DFT results

compound; space group; case; method; remark; result; experiment
BaCa₂P₂; P3̄m1; -; DFT-PBEsol; without LO-TO splitting; highest-frequency Γ mode without LO–TO splitting 247 cm^-1; -
In₅N₂As₂Sb; R3m; -; PET-OMAD-S (machine-learned potential); -; "shear modulus (VRH average) 18.56 GPa; Hill-averaged Young's modulus 50.61 GPa; c11 85.20 GPa; c12 48.43 GPa; c13 43.33 GPa; c33 121.8 GPa"; -
Zn2SiO4; Cmmm; -; CAM-B3LYP; -; calculated VBM–CBM gap 7.09 eV; Zn2SiO4 (willemite, R-3): band gap 5.4 eV
BaPdGe₃; I4mm; -; DFT-r2SCAN; without LO-TO splitting; highest-frequency Γ mode without LO–TO splitting 202 cm^-1; -
Rh₂AgIn₃; P4/mmm; -; DFT-PBEsol; -; "c33 128.5 GPa; c44 49.00 GPa; Drude ħω_p (rms average over x, y and z) 5.146 eV; ωp (basal plane) 4.879 eV; ωp ∥ c 5.642 eV; ρ0λ averaged over transport directions 13.28 10⁻¹⁶ Ω m²"; -
In₂MnZnF₆; Fm3̄m; -; rev-vdW-DF2; doubtful: it includes the strain energy of another functional's geometry; ΔEf -2.13 eV/atom; -
Ta₃TiRh₂; P4mm; -; DFT-r2SCAN; without LO-TO splitting; highest-frequency Γ mode without LO–TO splitting 266 cm^-1; -
La₂CuPtAu₂Ge₄; C222; -; optB88-vdW; -; calculated VBM–CBM gap 0.00 eV; -
InAl₂P₂Sb; Cm; uniaxially strained by +1.2% along [100]; PET-OMat-S (machine-learned potential); -; "mean κ_lat (T = 300 K) 17.61 W/m-K; average lattice thermal conductivity of the isotopically pure crystal at 300 K 17.73 W/m-K"; -
WNb3C3; R3m; -; DFT-HSE06; -; calculated VBM–CBM gap 0.00 eV; -
TaVRu₂; P4/mmm; -; HSE12s; -; "average DOS within approximately ±0.2 eV of the Fermi level 0.327 states/eV per atom; average band velocity magnitude at EF 4.012 10⁵ m/s; c11 316.1 GPa; c12 257.5 GPa; c13 218.4 GPa; c33 463.5 GPa"; -
TaNi₅; P6̄2m; uniaxially strained by -4.5% along [0001]; DFT-r2SCAN; -; calculated VBM–CBM gap 0.00 eV; -
Ba₃As₂P₄N₈O₆; P1̄; uniaxially strained by +2.4% along [001]; DFT-HSE06; -; volume 13.9 Å^3/atom; -
MgLaCu2; Fm-3m; +3.6% biaxial strain in the (111) plane, other dimensions held; HSE12s; -; lowest zone-center optical phonon frequency (negative if imaginary) 53.51 cm^-1; -
Y₂Cu₃Zn; Cm; -; MACE-MPA-0 (machine-learned potential); -; K0 73 GPa; -
Ba₂BiNbO₆; C2/m; -; DFT-PBEsol; -; calculated minimum direct band gap 2.041 eV; Ba2BiNbO6 (double perovskite, R-3): smallest direct gap 3.24 eV (film, UV-vis transmission and reflection)